Computed values

crystal, space group, system, functional, remark, result, measured
sodium trihydroxozincate, P42bc, -, HSE, -, calculated smallest direct gap 5.33 eV, -
Zr2BS, P63/mmc, -, linear response in r2SCAN, -, electron-phonon coupling constant 0.38, -
La2S2Se, P-3m1, -, Boltzmann equation in r2SCAN, -, r2SCAN BTE coherent share of κ_lat at 300 K 3.22 %; maximum-to-minimum directional phonon thermal conductivity ratio at 300 K from the r²SCAN functional 1.09; smallest principal value of the lattice thermal conductivity tensor at 300 K calculated with the r²SCAN functional 2.63 W m-1 K-1; r2SCAN average phonon linewidth-to-frequency ratio at 300 K 2.2 %; BTE-calculated mean phonon thermal conductivity κph at 300 K using the r²SCAN functional 2.71 W m-1 K-1, -
Hf2N2S, Immm, -, Boltzmann equation in the hybrid HSE06, -, "coherence fraction κC/κL at 300 K (HSE06, BTE) 0.72 %; κL,max/κL,min at 300 K (HSE06, BTE) 2.39; phonon thermal conductivity κph in the direction where it is lowest, from the Boltzmann equation with HSE06 at 300 K 8.45 W m-1 K-1; average fractional linewidth Γ/ω at T = 300 K from the HSE06 phonon BTE 1.53 %; orientationally averaged κph at T = 300 K from the BTE with HSE06 force constants 15.78 W m-1 K-1; HSE06 mean lattice thermal conductivity κ_lat at 300 K including boundary scattering in 20 nm grains 5.4 W m-1 K-1", -
CuIn2LiTe4, I-4, "temperature: 300, mass of: Li, mass: 63.5", "Boltzmann equation in r2SCAN+rVV10, with Li's mass set to 63.5", -, "Tr(κph)/3 at T = 300 K from the phonon Boltzmann equation at the r2SCAN level, with one atomic species assigned a different mass 4.20 W m-1 K-1; phonon thermal conductivity κph in the highest-κ direction at 300 K, from the Boltzmann equation with r2SCAN and a modified mass for one element 4.27 W m-1 K-1; lowest directional κL at 300 K (r2SCAN, phonon BTE, mass of one element altered) 4.16 W m-1 K-1; r2SCAN-BTE phonon thermal conductivity anisotropy factor (highest/lowest direction) at 300 K after changing the atomic mass of one element 1.03; isotopically pure average lattice thermal conductivity at 300 K (r2SCAN, BTE, one element's mass changed) 4.25 W m-1 K-1; average phonon linewidth-to-frequency ratio at 300 K from the r2SCAN Boltzmann transport equation with the mass of one element modified 1.54 %", -
NdThSb2, I41/amd, (001) surface, r2SCAN+rVV10, -, work function Φ 3.46 eV, -
As2BeK4, R-3m, -, "PBEsol, with the gap widened to HSE06's", -, electronic dielectric constant with a scissor shift to the HSE06 band gap 4.2; static dielectric constant with the band gap corrected to the HSE06 value 8.1, -
La2RhZn16, R3m, -, r²SCAN, -, V/N 16.2 A^3/atom, -
3R-tantalum disulfide, R3m, -, r2SCAN+rVV10, -, V/N 19.6 A^3/atom, TaS2 (Fmm2): volume 35.06 Å³/atom (diffraction)
(10-10) GaInTe surface, P3m1, -, r²SCAN, -, surface energy 0.28 J m⁻², -
CrRh3, Pm-3m, -, r²SCAN, -, shear modulus 143 GPa; Young's modulus of elasticity 359 GPa, -
Bi3Cu2O14Sb3, R-3m, -, r²SCAN, -, formation energy from the elements -1.32 eV atom⁻¹, -
rock salt calcium polonide, -, "temperature: 300, bands: hse06, carriers: holes, doping: 19", phonons at Γ and the response to a field (r2SCAN), -, εs (AMSET input) 12.7; effective polar optical phonon energy 24 meV, -
(10-1) copper metavanadate surface, P-1, -, r²SCAN, -, surface energy 0.44 J m⁻², -
CaMgSr, P4/nmm, -, r²SCAN, -, "electrical resistivity of a square nanowire 8 nm wide at 300 K (r2SCAN, with any SOC correction) 28.4 micro-ohm cm; Drude relaxation time at 300 K (r2SCAN, with any spin-orbit correction) 15.4 fs; r2SCAN Ziman electron-phonon resistivity at 77 K, SOC-corrected where applicable 3.31 micro-ohm cm; plasma frequency (r2SCAN, with any SOC correction) 4.23 eV; temperature coefficient of the phonon-limited resistivity at 300 K (r2SCAN, with any spin-orbit correction) 0.351 % per K; maximum-to-minimum directional resistivity ratio from r2SCAN with any spin-orbit coupling correction 1.00", -
Co8GaGe7, R3, "double counting: fixed, bands: r2scan, kelvin: 600", r2SCAN+DMFT at 600 K with a fixed double counting, with mostly assumed scattering, electronic thermal conductivity κe in the paramagnetic state at 600 K from DMFT 7.2 W m-1 K-1, -
AlNi6Zn5, P2/m, -, GGA-PBEsol, -, room-temperature resistivity 4.4 micro-ohm cm, -
Ca2OSc2Sn2, I4/mmm, -, HSE, -, "HSE06 BTE mean free path Λ50 at 50% thermal conductivity accumulation at 300 K 24.3 nm; relative weight of the four-phonon channel in the scattering of phonons that carry heat, from HSE06-based Boltzmann transport at 300 K 13.7 %", -
AgDyIn2, I4/mmm, -, r²SCAN, -, V/N 22.8 A^3/atom, -
trigonal yttrium oxysulfide, -, -, r²SCAN, -, "phonon thermal conductivity κph in the direction where it is highest, from the Boltzmann equation with r2SCAN at 300 K 17.51 W m-1 K-1", -
Zn3Al2Te6, C2, (20-1) surface, r2SCAN+rVV10, -, E_vac − E_VBM 5.38 eV, -
BiPS4, Ibca, -, r2SCAN+rVV10, -, V/N 23.9 A^3/atom, volume 24.13 Å³/atom (diffraction)
Ag2GeS4Sr, I222, -, phonons at Γ and the response to a field (r2SCAN), -, εs (AMSET input) 13.1; effective polar optical phonon energy 22 meV, -
(31-1) Fe3Pd4 surface, C2/m, -, r²SCAN, -, work function Φ 4.68 eV, -